Calculated properties

DFT-PBEsol gives the (100) surface of Li2O (space group P42/mnm) (10.7 Å film) a calculated bandgap of 2.20 eV. Measurements on bulk Li2O (Fm-3m) find a band gap of 8.0 eV (single crystal).
DFT-r2SCAN gives Hf$_{6}$IrPt (space group Pm$\bar{3}$) a density of states within about 0.4 eV of the Fermi energy of 1.018 states/eV per atom and a mixing energy relative to Hf$_{3}$Pt and Hf$_{3}$Ir in the Pm$\bar{3}$n structure of 3.359 meV/atom.
rev-vdW-DF2 gives an isolated sheet of BiSbTe$_{3}$ (space group R3m) (1L nanosheet) a cleavage energy E$_{cl}$ of 0.36 J m⁻².
WC predicts that the (010) facet of TiSiC$_{2}$ (space group Pmc2$_{1}$) (11.9 Å thick) has an ionization potential (IP) of 3.66 eV.
DFT-HSE06 predicts that Ru$_{2}$IrSi$_{3}$ (space group P4/mmm) has a calculated bandgap of 0.00 eV.
HSEsol predicts that the (010) facet of Cd$_{3}$HgS$_{3}$Se (space group Cm) (6.3 Å thick) has a calculated bandgap of 2.54 eV.
DFT-HSE06 gives the neutral palladium vacancy (site 5 of 7) in Pd$_{13}$In$_{3}$ (space group Amm2) (32-atom simulation cell, Pd-rich chemical potentials) (remark: doubtful: it includes the strain energy of another functional's geometry) an energy of formation of 1.36 eV.
GW (G0W0@r2SCAN) predicts that Zn2SeTe (space group Cm) has a calculated widest DOS gap near the Fermi level E$_{F}$ of 2.021 eV and a calculated E$_{gap}$ (HOMO-LUMO) of 2.021 eV. Experimentally, ZnSe0.5Te0.5 (alloy, F-43m) has a band gap of 2.3 eV.
DFT-PBEsol gives the (100) surface of CaMgPt2Al (space group I-4m2) (6.1 Å film) a calculated bandgap of 0.00 eV.
optB88-vdW predicts that iridium on the cobalt site in ZrCoNiSn (space group F$\bar{4}$3m) (1 of 8 replaced) has a density of states within about 0.4 eV of the Fermi energy of 0.895 states/eV per atom.
DFT-PBEsol gives the (100) facet of Pd$_{3}$Ni (space group I4/mmm) (3.8 Å thick) a specific surface energy of 1.95 J m⁻².
DFT (LDA) predicts that the UPd2Ge2(100) surface (space group I4/mmm, tetragonal) (t_film = 6.1 Å) (remark: not the ground state) has a magnetic moment of 0.55 μ_B/atom.
DFT-PBEsol gives the (100) facet of In$_{3}$Al$_{2}$Sb$_{5}$ (space group I$\bar{4}$m2) (9.0 Å thick) an ionization potential (IP) of 4.64 eV.
r2SCAN+rVV10 gives the (110) facet of Y$_{2}$IrNi (space group Amm2) (8.4 Å thick) a specific surface energy of 1.47 J m⁻².
DFT-PBEsol gives the (100) facet of Hf$_{2}$TaNbGe$_{2}$ (space group Immm) (5.7 Å thick) a specific surface energy of 2.51 J m⁻².
HSEsol predicts that the (10-10) surface of MgSc2SnO6 (space group P-3m1) (5.8 Å film) has an E$_{vac}$ − E$_{CBM}$ of 3.56 eV.
SG4 predicts that the (100) facet of SrAuP (space group I4$_{1}$md) (10.7 Å thick) has a WF of 3.16 eV.
r2SCAN-L gives the neutral tin vacancy (site 1 of 3) in Rh$_{6}$BSn$_{4}$ (space group P6$_{3}$/mmc) (pure-element reservoirs, 44-atom supercell) (remark: doubtful: it includes the strain energy of another functional's geometry) an energy of formation of 3.10 eV.
DFT-HSE06 gives antimony on the selenium site in Cd$_{6}$SSe$_{2}$Te$_{3}$ (space group C222) (1 of 4 replaced) a calculated widest DOS gap near the Fermi level E$_{F}$ of 0.282 eV, a calculated E$_{gap}$ (HOMO-LUMO) of 0.000 eV and a max. atomic spin moment m$_{s}$ of 0.404 μB.
MACE-MPA-0 (machine-learned potential) gives indium on the silver site in CaPt$_{4}$Ag (space group F$\bar{4}$3m) (1 of 8 replaced) a substitutional energy of -0.89 eV.
rVV10 gives a sheet of WMoS2Te2 (space group P2/m) (3 layers) (remark: doubtful) an E$_{vac}$ − E$_{CBM}$ of 3.61 eV.
HISS gives the (100) facet of V$_{5}$Al$_{3}$ (space group I4/mmm) (7.3 Å thick) a WF of 4.45 eV.
PET-OMat-S (machine-learned potential) predicts that the (110) facet of Heusler YCu$_{2}$In (space group Fm$\bar{3}$m) (6.9 Å thick) has a specific surface energy of 1.11 J m⁻².
DFT-HSE06 predicts that selenium on the arsenic site in LaAuAsH (space group P3m1) (1 of 8 replaced) has a calculated widest DOS gap near the Fermi level E$_{F}$ of 0.626 eV and a calculated E$_{gap}$ (HOMO-LUMO) of 0.000 eV.
DFT-r2SCAN predicts that Ti$_{7}$Fe$_{5}$Co (space group Cm) (remark: doubtful) has a mean atomic volume of 14.1 Å³/atom.
AM05 gives Sr$_{2}$Bi$_{2}$O$_{7}$ (space group Imma) a calculated widest DOS gap near the Fermi level E$_{F}$ of 0.310 eV and a calculated E$_{gap}$ (HOMO-LUMO) of 0.310 eV.
r2SCAN+D3(BJ) predicts that platinum on the gallium site in gallium(III) phosphide (1 of 27 replaced) (remark: doubtful: the moment doesn't fit the electron count, so bands are partly filled on this k-mesh) has a total spin magnetic moment of the cell of 1.25 μB and a max. atomic spin moment m$_{s}$ of 0.279 μB.
optB88-vdW predicts that palladium on the tantalum site in Ba$_{2}$LaTaO$_{6}$ (space group R$\bar{3}$) (1 of 4 replaced) has a total spin magnetic moment of the cell of 1 μB and a max. atomic spin moment m$_{s}$ of 0.272 μB.
DFT-PBEsol gives chromium monosilicide (space group P4/nmm) a mean atomic volume of 11.5 Å³/atom. Experimentally, CrSi (P213) has a volume of 12.33 Å³/atom (diffraction).
DFT-PBEsol gives FePt$_{3}$Ni$_{12}$ (space group I4/mmm) a density of states within about 0.4 eV of the Fermi energy of 1.340 states/eV per atom, a spin polarization near E$_{F}$ of -49.82 % and a max. atomic spin moment m$_{s}$ of 2.944 μB.
r2SCAN+SOC gives the (001) surface of Ag2Cu3Al (space group P2/m) (13.1 Å film) a density of states within about 0.2 eV of the Fermi energy of 0.276 states/eV per atom.
DFT-PBEsol gives tin on the phosphorus site (next to 4 Ga) in Ga$_{2}$Al$_{4}$N$_{3}$P$_{3}$ (space group P3m1) (1 of 12 replaced) (remark: doubtful) a substitutional energy of 2.27 eV.